Calculations on Ag2Au2Br3Cl5 (P1) with rVV10 yield a bulk elastic modulus of 23 GPa. Calculations on Cu$_{2}$NiSc$_{3}$ (Cmmm, #65) with CHGNet 0.3.0 (machine-learned potential) (remark: without LO-TO splitting) yield a maximum zone-center phonon frequency (no LO-TO splitting) of 158 cm^-1. Calculations on AlAs$_{3}$Ga$_{3}$P (Pmm2, #25) with DFT-LDA yield a calculated E$_{gap}$ of 0.99 eV. With PBEsol+DMFT, we obtain for CLaSnTi$_{2}$ (P4/mmm, #123) a calculated E$_{gap}$ of 0.00 eV. With GGA-PBEsol, we obtain for AgI$_{2}$O$_{6}$Rb (Pm, #6) a mean atomic volume of 17.8 Å³/atom. Measurements on TlBiS2 (R-3m) find a band gap of 0.4 eV. Calculations on TlBiS2 (R3m) with HSE yield a calculated E$_{gap}$ of 1.13 eV. With HSE, we obtain for Pd$_{3}$SiZr$_{2}$ (R$\bar{3}$m, #166) a calculated E$_{gap}$ of 0.00 eV. With PET-OMAD-S (machine-learned potential), we obtain for Cu2InAlTe2Se2 (P1) a lowest Γ-point phonon frequency excluding acoustic modes (imaginary reported as negative) of 53.01 cm^-1. With HSE, we obtain for MgPb2SnSe4 (P2/m) a mean atomic volume of 26.7 Å³/atom. With PBEsol+SOC, we obtain for InRe (P6/mmm, #191) (at the lattice parameters of MnIn) a DOS within ~0.2 eV of E$_{F}$ of 0.503 states/eV per atom. Calculations on AlAs$_{2}$In$_{3}$Sb$_{2}$ (C2, #5) (P = 2 GPa) with HSE yield a calculated minimum direct band gap of 0.992 eV. Calculations on La$_{2}$PtZn (Amm2, #38) with r²SCAN yield a mean atomic volume of 26.3 Å³/atom. Calculations on Bi$_{2}$Pb$_{2}$STe$_{4}$ (R3m, #160) with rVV10 (remark: without LO-TO splitting) yield a maximum zone-center phonon frequency (no LO-TO splitting) of 185 cm^-1. Calculations on Ag$_{5}$In (P$\bar{6}$m2, #187) with r²SCAN yield a mean atomic volume of 18.3 Å³/atom. With GFN1-xTB (tight binding), we obtain for Ga$_{5}$P$_{4}$Sb (Imm2, #44) (+1% equibiaxial strain in (100)) (remark: without LO-TO splitting) a maximum zone-center phonon frequency (no LO-TO splitting) of 326 cm^-1. With GGA-PBEsol, we obtain for Cu$_{2}$NiO$_{4}$Zr (P2/m, #10) an E$_{form}$ of -1.54 eV per atom. Calculations on Ir$_{2}$MoTi$_{3}$ (Cmmm, #65) with r²SCAN+rVV10+SOC yield a mean atomic volume of 14.8 Å³/atom. In experiments on unstrained AlAs (zinc blende, F-43m), the highest zone-centre phonon is 363 cm⁻¹ (Raman). With GFN1-xTB (tight binding), we obtain for NiAs-type AlAs (P63/mmc) (+1.2% biaxial strain in the (0001) plane) (remark: doubtful: it relaxed to a cell whose proportions differ from the given one's by over 8%; without LO-TO splitting) a maximum zone-center phonon frequency (no LO-TO splitting) of 277 cm^-1. With HSE12, we obtain for CaCdO2 (P4/mmm) a lowest Γ-point phonon frequency excluding acoustic modes (imaginary reported as negative) of 139.4 cm^-1. With r²SCAN, we obtain for CaMnSn (P4/nmm, #129) (remark: not the ground state; without LO-TO splitting) a maximum zone-center phonon frequency (no LO-TO splitting) of 197 cm^-1. Calculations on nickel dioxide (P6$_{3}$mc, #186) (+1.5% (0001) biaxial strain, out-of-plane dimension fixed) with HSE06+D3 yield a calculated minimum direct band gap of 2.668 eV, a ΔE vs. the undeformed cell of 6.415 meV atom⁻¹ and an average in-plane stress (tensile positive) of 6.807 GPa. Experimentally, Cu2InGaTe4 (alloy, I-42d) has a band gap of 1.27 eV (film, optical absorption). Calculations on Cu2InGaTe4 (I-4) with PBEsol+U yield a calculated minimum direct band gap of 0.454 eV. With r²SCAN+rVV10, we obtain for Ge$_{3}$Se$_{12}$SiSn$_{4}$ (P1, #1) an effective mass of electrons of 0.67 m_0. With r²SCAN, we obtain for yttrium niobate (I4$_{1}$/amd, #141) (+3% shear, axes [100] and [001]) a mean nearest-neighbor separation of 1.912 angstrom, a shortest O–X distance (X in the first shell) of 1.832 angstrom and a longest O–neighbour distance in the first coordination sphere of 1.853 angstrom. Calculations on AgAs$_{2}$Ba$_{2}$Ni (P$\bar{6}$m2, #187) with optB86b-vdW (remark: doubtful: it includes the strain energy of another functional's geometry) yield an E$_{form}$ of -0.75 eV per atom. Calculations on HfSe$_{4}$Ti (P2/m, #10) (+2% (100) biaxial strain, out-of-plane dimension fixed) with r²SCAN+D3(BJ) yield a calculated minimum direct band gap of 0.310 eV. Calculations on Ca$_{2}$Ni$_{2}$Zn (Immm, #71) (+1.6% equibiaxial strain in (100)) with HSEsol yield a mean atomic volume of 19.0 Å³/atom. With GGA-PBEsol, we obtain for Ga$_{3}$In$_{3}$Lu$_{2}$N$_{8}$ (P3m1, #156) a θ$_{D}$ from the mean sound velocity of 376.0 K. With r²SCAN, we obtain for B$_{3}$N$_{4}$Sc (Pm, #6) a highest Γ-point phonon frequency of the simulation cell of 1202 cm^-1. With PBEsol+U, we obtain for Cd3Zn3S2Se4 (Cm) a calculated E$_{gap}$ of 1.00 eV. With DFT-LDA, we obtain for As$_{5}$Ga$_{2}$In$_{3}$ (R3m, #160) (+1.5% equibiaxial strain in (0001)) a ΔE vs. the undeformed cell of 4.549 meV atom⁻¹ and an average in-plane stress (tensile positive) of 1.858 GPa. Calculations on Pb4SnSSe4 (R3m) with HSE yield a calculated E$_{gap}$ of 0.54 eV.